LDA run on (110)-oriented TiSnS4 surface in Imma, no. 74, 10.2 Å slab finished: theoretical band gap = 0.73 eV
WC run on WMo in Cmmm, (100) surface, 9.4 Å film finished: theoretical band gap = 0.00 eV
PBE+D3(BJ) run on tantalum ditelluride (TaTe2) in R-3m, no. 166, freestanding sheet, layer count 1 finished: theoretical band gap = 0.00 eV [measured: bulk TaTe2 (C2/m): band gap 0 eV (metallic, no gap)]
HSE06@PBE run on BiGaO3 in C2/m, (001) surface, 20.7 Å film finished: theoretical band gap = 2.99 eV